DFT-r2SCAN run on CeAg2Rb3F9 (P-3m1) finished: V/N = 19.6 Å³/atom
DFT-r2SCAN run on sodium hydrazinidoborane (P21/c) finished: V/N = 8.9 Å³/atom [experiment: volume = 9.18 Å³/atom (298 K, diffraction)]
r2SCAN+U run on AlCuKF6 (Pnma) finished: V/N = 12.7 Å³/atom
DFT-r2SCAN run on ZrPd3Rb2S6 (Fmmm) finished: V/N = 24.6 Å³/atom